{"compound": "indium monochloride (InCl)", "space_group": "Cmcm", "system": "(100) surface plane, 6.4 Å slab", "method": "HSE06@PBE", "valence band maximum below the vacuum level [eV]": 5.71}
{"compound": "NiPtFeMn", "space_group": "P4mm", "system": "neutral vacant Pt site, 32-atom cell, μi = μi(pure element)", "method": "r²SCAN", "remark": "doubtful: it includes the strain energy of another functional's geometry", "ΔEf [eV]": 2.08}
{"compound": "CoCuGeSi", "space_group": "Pmc21", "system": "(010) surface, 5.7 Å film", "method": "GGA-PBEsol", "theoretical Eg [eV]": 0.00}
{"compound": "VSiC2(11-20) surface", "space_group": "R3m", "system": "6.2 Å slab", "method": "LDA", "remark": "doubtful: it includes the strain energy of another functional's geometry", "surface energy σ [J/m2]": 2.57}
{"compound": "PbSi3", "space_group": "R3m", "system": "As-for-Si substitution (next to 3 Pb and 1 Si), 8.33% As doping", "method": "GGA-PBEsol", "lattice parameter along the a axis [Å]": 4.077, "c lattice constant [Å]": 20.40, "average distance from the impurity site to the 4 nearest atoms [Å]": 2.626, "change in average atomic volume [%]": 0.957}
{"compound": "SnSi5C6", "space_group": "Cm", "system": "Al-for-Sn substitution, 1 out of 4", "method": "GGA-PBE", "lattice parameter along the a axis [Å]": 5.493, "unit-cell edge length b [Å]": 9.512, "c lattice constant [Å]": 5.485, "average distance from the impurity site to the 4 nearest atoms [Å]": 2.020, "change in average atomic volume [%]": -1.157}
{"compound": "HfW2TiSi4", "space_group": "Pmm2", "system": "neutral Ti-on-W antisite defect (site 1 of 2), 32-atom cell, μi = μi(pure element)", "method": "LDA", "ΔEf [eV]": -0.87}
{"compound": "alpha-GeTe", "space_group": "R3m", "system": "(11-20) surface, 10.4 Å film", "method": "GGA-PBE", "electron affinity χ [eV]": 4.07, "experimental value": "GeTe (R3m): electron affinity 4.2 eV (2e+20 carriers per cm³, from Al-Al2O3-GeTe junction, tunnelling)"}
{"compound": "stishovite (silicon(IV) oxide)", "system": "(100) surface plane, 12.7 Å slab", "method": "GGA-PBE", "valence band maximum below the vacuum level [eV]": 8.52, "experimental value": "SiO2 (amorphous): ionisation energy 9.4 eV"}
{"compound": "Pd2SiGe", "space_group": "Pmc21", "system": "(010) surface, 18.5 Å film", "method": "r²SCAN", "average DOS within approximately ±0.2 eV of the Fermi level [states/eV per atom]": 0.360}
{"compound": "BiSb3Te6", "space_group": "Cm", "system": "sheet, 1 layer", "method": "MACE-MPA-0+D3(BJ) (machine-learned potential)", "cleaving energy [J/m2]": 0.50}
{"compound": "MnNi2Si", "space_group": "Fm-3m", "system": "(110) surface, 6.0 Å film", "method": "GGA-PBE", "average DOS within approximately ±0.2 eV of the Fermi level [states/eV per atom]": 0.548, "spin polarization ratio near the Fermi energy [%]": -10.86, "largest on-site spin moment [μB]": 3.786}
{"compound": "TiCrN2", "space_group": "R-3m", "system": "Ta-for-Ti substitution, 1 out of 7", "method": "r²SCAN", "average DOS within approximately ±0.4 eV of the Fermi level [states/eV per atom]": 0.279, "spin polarization ratio near the Fermi energy [%]": -49.69, "M_tot per cell [μB]": 13.46, "largest on-site spin moment [μB]": 2.212}
{"compound": "gallium monosulfide (GaS)", "system": "neutral S-on-Ga antisite defect in a sheet, supercell of 36 atoms", "method": "GGA-PBE", "remark": "doubtful", "electron affinity χ [eV]": 5.92}
{"compound": "In3Au2Sb", "space_group": "R3m", "system": "Cd-for-Au substitution (next to 5 In and 3 Sb), 1 out of 8", "method": "GGA-PBE", "remark": "doubtful: it includes the strain energy of another functional's geometry", "substitutional energy [eV]": 0.51}
{"compound": "alpha-trisilicon tetranitride", "space_group": "P31c", "method": "HSE06+D3(BJ)", "theoretical largest spacing between adjacent energy levels near the Fermi level [eV]": 6.126, "theoretical HOMO-LUMO gap [eV]": 6.126, "experimental value": "optical gap 5.6 eV (powder, diffuse reflectance edge)"}
{"compound": "rocksalt sodium bromide", "method": "HSE06@PBE", "theoretical largest spacing between adjacent energy levels near the Fermi level [eV]": 5.312, "theoretical HOMO-LUMO gap [eV]": 5.312, "experimental value": "band gap 7.5 eV (NaCl structure, approximate value)"}
{"compound": "HfTi2N3", "space_group": "I4/mmm", "method": "PET-MAD-S 1.6 (machine-learned potential)", "GH [GPa]": 146.8, "Young's modulus E in the Hill approximation [GPa]": 365.5, "single-crystal elastic constant C11 [GPa]": 443.1, "single-crystal elastic constant C12 [GPa]": 206.8, "single-crystal elastic constant C13 [GPa]": 96.45, "single-crystal elastic constant C33 [GPa]": 472.2}
{"compound": "GaSb", "system": "(110) film, about 11 Å thick", "method": "PBE0@PBE", "valence band maximum below the vacuum level [eV]": 5.14}
{"compound": "tantalum(IV) carbide (TaC)", "space_group": "Immm", "method": "GGA-PBEsol", "lattice parameter along the a axis [Å]": 3.140, "unit-cell edge length b [Å]": 3.142, "c lattice constant [Å]": 4.446, "theoretical density [g/cm3]": 14.61, "average nearest-neighbour interatomic distance [Å]": 2.221, "mean interatomic distance between tantalum and its 6 nearest neighbouring atoms [Å]": 2.222, "experimental value": "TaC (NaCl type, Fm-3m): density 14.5 g/cm³ (X-ray density)"}
{"compound": "ScCu2N2I", "space_group": "P-6m2", "method": "LDA", "remark": "doubtful: it includes the strain energy of another functional's geometry", "ΔEf [eV/atom]": -0.47}
{"compound": "BiSb3Se6", "space_group": "Cm", "system": "two-dimensional (2D) nanosheet, 1-layer", "method": "rev-vdW-DF2", "valence band maximum below the vacuum level [eV]": 5.74}
{"compound": "scheelite-type potassium tetraoxotechnetate(VII)", "method": "GGA-PBEsol", "lattice parameter along the a axis [Å]": 5.654, "c lattice constant [Å]": 12.59, "theoretical density [g/cm3]": 3.316, "average nearest-neighbour interatomic distance [Å]": 1.890, "mean interatomic distance between potassium and its 8 nearest neighbouring atoms [Å]": 2.813, "experimental value": "a = 5.654 Å (scheelite, X-ray diffraction)"}
{"compound": "dibismuth tritelluride (Bi2Te3)", "system": "Br-for-Te substitution (3-fold site) in a sheet, 8.33% Br doping", "method": "GGA-PBEsol", "remark": "doubtful: the moment doesn't fit the electron count, so bands are partly filled on this k-mesh", "theoretical largest spacing between adjacent energy levels near the Fermi level [eV]": 0.778, "theoretical HOMO-LUMO gap [eV]": 0.000}